Simulation summary

Hf$_4$ZrS$_9$Se in P3m1, no. 156
functional: r²SCAN+D3(BJ)
volume: 22.6 Å^3/atom

Sr$_3$Bi$_2$Te$_6$ in R-3m, no. 166
functional: HSE06+D3
volume: 35.9 Å^3/atom

Mo$_2$Co$_3$Si$_4$ in Imm2, no. 44, +3.6% (001) biaxial strain
functional: GGA-PBEsol
volume: 14.0 Å^3/atom

K$_2$LiGaF$_6$ in Fm-3m, no. 225, external pressure of 10 GPa
functional: r²SCAN
volume: 11.0 Å^3/atom

zinc-blende silicon carbide, +1% (111) biaxial strain
functional: GGA-PBEsol
volume: 10.5 Å^3/atom
experiment: unstrained SiC (F-43m): volume 10.35 Å³/atom (diffraction)

Mo$_2$CrRuN$_4$ in P-3m1, no. 164, ordered, space group P-3m1, 18% unlike pairs
functional: r²SCAN+rVV10
volume: 9.4 Å^3/atom

orthorhombic perovskite potassium niobate
functional: vdW-DF3-opt1
volume: 12.9 Å^3/atom
experiment: volume 12.94 Å³/atom (diffraction)

GeSn$_2$Zn$_3$O$_6$ in P4mm, no. 99
functional: r²SCAN+rVV10
volume: 14.6 Å^3/atom